PBE predicts that a sheet of SnSe has a unit-cell parameter a of 4.292 Å, a lattice parameter b of 4.409 Å, a mean nearest-neighbor separation of 2.724 Å, a vertical distance between the top and bottom atoms of 2.763 Å and a minimum first-shell distance around Se of 2.724 Å.
PBEsol+D3(BJ) predicts that t-Te has a minimum optical phonon frequency ω$_{min}$ at the Γ point (imaginary modes negative) of 83.22 cm-1.
PBEsol predicts that MgZnO2 in P3m1 (P3m1 order with 17% unlike pairs) has a ΔH$_{f}$ of -2.07 eV/atom.
Experimentally, BN (hexagonal, P63/mmc) at ambient pressure has a band gap of 6.4 eV (approximate). GW (G₀W₀@PBE) gives hexagonal BN (2 GPa) a theoretical E$_{g}$ of 4.78 eV.
PBEsol+D3 predicts that In3Al3P4As2 in Cm (+0.8% biaxial strain in the (010) plane) has a theoretical direct band gap of 1.351 eV.
HSEsol predicts that a sheet of GeSe (+1% equibiaxial in-plane strain) has an ionization energy of 4.67 eV.
r2SCAN+D4 gives Mg$_{3}$Zn$_{2}$CdS$_{3}$Se$_{3}$ in P31m a minimum optical phonon frequency ω$_{min}$ at the Γ point (imaginary modes negative) of 64.64 cm-1, an ε$_{∞}$ (isotropic average) of 4.927 and a direction-averaged n(0) of 2.220.
LDA predicts that FePtB$_{2}$ in Amm2 (remark: doubtful) has a ΔH$_{f}$ of -0.18 eV/atom.
Experimentally, unstrained SrSnO3 (Pnma) has a band gap of 3.9 eV (powder, 295 K, UV-Vis-NIR reflectance). HSE06@PBE gives SrSnO$_{3}$ in R$\bar{3}$ (fixed CdSnO$_{3}$ cell) a theoretical E$_{g}$ of 4.99 eV.
LDA gives a sheet of GaTe (-2% equibiaxial in-plane strain) an E$_{vac}$ − E$_{CBM}$ of 3.98 eV.
RPBE gives Cd2Sn2S3Te in Pmmm a N(E) within ~0.2 eV of E$_{F}$ of 0.198 states/eV per atom.
SevenNet-0 (machine-learned potential) gives RuCoPtRh in P4mm a G$_{H}$ of 35.66 GPa, a Young's modulus (Voigt–Reuss–Hill average) of 99.10 GPa, a C$_{11}$ of 290.6 GPa, a C$_{12}$ of 51.76 GPa, a C$_{13}$ of 111.6 GPa and a C$_{33}$ of 214.1 GPa.
PBEsol gives TaMo$_{2}$CN$_{2}$ in Cm (+1.6% biaxial (100) strain at constant perpendicular cell length) a mean nearest-neighbor separation of 2.196 Å, a minimum first-shell distance around C of 2.193 Å and a maximum distance from C to its first-shell neighbors of 2.254 Å.
MACE-MPA-0 (machine-learned potential) predicts that MgBe$_{4}$Au$_{3}$ in R3 (remark: without LO-TO splitting) has a maximum zone-center phonon frequency (no LO-TO splitting) of 443 cm-1.
LDA gives HfSnS$_{4}$ in P$\bar{3}$m1 a theoretical direct band gap of 1.454 eV.
PBEsol predicts that HfZrO$_{4}$ in Pc (uniaxially strained by -2.4% along [001]) has a maximum distance from O to its first-shell neighbors of 2.241 Å and an average lateral strain of 0.657 %.
Measurements on unstrained WSe2 (2H, P63/mmc) find a band gap of 1.2 eV. GW (G₀W₀@PBE) predicts that 2H-WSe$_{2}$ in P6$_{3}$/mmc ([0001] axis strained by -4.5%, remaining dimensions unchanged) has a theoretical E$_{g}$ of 0.95 eV.
PBE gives TaSbO5 in Pm (-0.8% biaxial strain in the (100) plane) a theoretical direct band gap of 2.323 eV.
SCAN predicts that Ru$_{2}$PtAg in P3m1 has a N(E) within ~0.4 eV of E$_{F}$ of 0.655 states/eV per atom.
LDA predicts that TiSiC$_{2}$ in P6$_{3}$mc has a theoretical E$_{g}$ of 1.10 eV.
rSCAN gives TaWSe$_{4}$ in P$\bar{6}$m2 (remark: doubtful: it includes the strain energy of another functional's geometry) a ΔH$_{f}$ of -0.76 eV/atom.
WC predicts that MgCdTe$_{2}$ in P3m1 has a V/N of 34.2 A^3/atom.
PBEsol gives GaAs in P6$_{3}$/mmc a N(E) within ~0.2 eV of E$_{F}$ of 0.421 states/eV per atom, a mean Fermi speed of 8.629 10⁵ m/s and an energy difference ΔE with respect to the zincblende phase of 279.9 meV per atom.
PBE gives PtNiAl$_{3}$ in P3m1 a N(E) within ~0.2 eV of E$_{F}$ of 0.209 states/eV per atom.
When unstrained CoAs (Pnma) is measured, the volume is 13.52 Å³/atom (diffraction). PBE gives modderite (CoAs) (-3% (001) biaxial strain) a V/N of 13.1 A^3/atom.
HSE06@PBE predicts that Li$_{2}$MgSi$_{2}$O$_{6}$ in R$\bar{3}$ (6 GPa) has a theoretical direct band gap of 8.341 eV.
PBEsol gives ilmenite-type MnSnO$_{3}$ in R$\bar{3}$ (uniaxially strained by -0.75% along [1$\bar{1}$00]) an average lateral strain of 0.291 %.
LDA gives Cd$_{2}$PF in R$\bar{3}$m (2.5 GPa) (remark: doubtful) a N(E) within ~0.2 eV of E$_{F}$ of 0.048 states/eV per atom.
r2SCAN gives ScSr$_{2}$NbO$_{6}$ in P4/mmm a theoretical E$_{g}$ of 1.16 eV.
PBEsol gives Ni$_{2}$OS in P3m1 a N(E) within ~0.2 eV of E$_{F}$ of 1.028 states/eV per atom and a mean Fermi speed of 2.856 10⁵ m/s.
PBEsol gives CoNiGeSi in P21 (-1.5% biaxial strain in the (100) plane) a theoretical E$_{g}$ of 0.00 eV.
revPBE+D3(BJ) gives Sn$_{2}$S$_{3}$Se in P3m1 (-2.4% (0001) biaxial strain) a theoretical E$_{g}$ of 0.46 eV.